Computed values

Q: What does HSEsol give for NbHf₂B₆ [P6/mmm]?
A: The density of electronic states g(E) within roughly 0.2 eV on either side of the Fermi level is 0.164 states/eV per atom.

Q: What does DFT (PBEsol) give for CSi7 [P-4m2] (+1.5% uniaxial strain along [110])?
A: The density of electronic states g(E) within roughly 0.2 eV on either side of the Fermi level is 0.058 states/eV per atom, the E_strain is 1.654 meV/atom and the tension-positive uniaxial stress is 2.079 GPa.

Q: What does DFT (PBEsol) give for ZnCrTi₂ [P4/mmm]?
A: The bulk elastic modulus is 143 GPa.

Task: estimate the EAM (force field) result for NiPt₆Co₄Fe [Pmm2].
Answer: average volume per atom 12.8 Å³ per atom

Q: What does HISS+SOC give for BaTiO3 [Amm2]?
A: The CBM effective mass is 0.80 m₀.
In the lab, BaTiO3 (P4mm) shows an electron mass of 6.5 m_e (n-type).

Task: estimate the PET-OMAD-S (machine-learned potential) result for ordered In₀.₈Al₀.₂P₀.₄Sb₀.₆ [C2].
Answer: shear modulus (VRH average) 23.77 GPa, Hill-averaged Young's modulus 61.82 GPa, Poisson's ratio (Hill) 0.300, calculated Vickers hardness (empirical relation) 3.590 GPa, isotropic aggregate V_P 4.007 km s⁻¹ and speed of sound (shear waves, polycrystal) 2.141 km s⁻¹

Task: estimate the N12-SX result for GaPt₂CaSi [P4/nmm].
Answer: density of electronic states g(E) within roughly 0.2 eV on either side of the Fermi level 0.439 states/eV per atom

Q: What does r2SCAN meta-GGA give for B19 AuTi [Pmma] (uniaxial strain ε = +1.5% along [010])?
A: The average volume per atom is 17.0 Å³ per atom.
Experiment gives unstrained AuTi (Pm-3m) a volume of 17.23 Å³/atom (diffraction).

Q: What does N12 give for LaCsSTe [R3m] ((0001)-plane biaxial strain: -2.4%)?
A: The calculated direct band gap is 1.925 eV.

Task: estimate the mTASK result for InIrZrMg [F4̄3m].
Answer: calculated bandgap 1.27 eV

Q: What does LAK give for V2B [I4/mcm] (at 20 GPa)?
A: The density of electronic states g(E) within roughly 0.2 eV on either side of the Fermi level is 0.508 states/eV per atom.

Task: estimate the DFT (PBEsol) result for Ag₄PdCa₅ [P4/mmm] (uniaxial strain ε = +0.5% along [100]).
Answer: density of electronic states g(E) within roughly 0.2 eV on either side of the Fermi level 0.593 states/eV per atom, E_strain 0.106 meV/atom and tension-positive uniaxial stress 0.191 GPa

Q: What does PET-MAD-S 1.6+D3(BJ) (machine-learned potential) give for ordered InTe₀.₅Se₀.₅ [P6₃mc]?
A: The bulk elastic modulus is 26 GPa.

Task: estimate the PET-OMat-S (machine-learned potential) result for Y2FeCo3 [R-3m].
Answer: second-order elastic constant C44 32.79 GPa, Poisson's ratio (Hill) 0.359, isotropic aggregate V_P 4.376 km s⁻¹, speed of sound (shear waves, polycrystal) 2.053 km s⁻¹ and Debye temperature derived from elastic moduli 276.3 K

Q: What does SevenNet-0 (machine-learned potential) give for Pb₃AsO₄F₃ [P1] (remark: without LO-TO splitting)?
A: The top zone-centre optical mode is 780 cm⁻¹.

Q: What does PET-OMAD-S (machine-learned potential) give for SnPbTe₂ [C2/m]?
A: The average volume per atom is 32.2 Å³ per atom.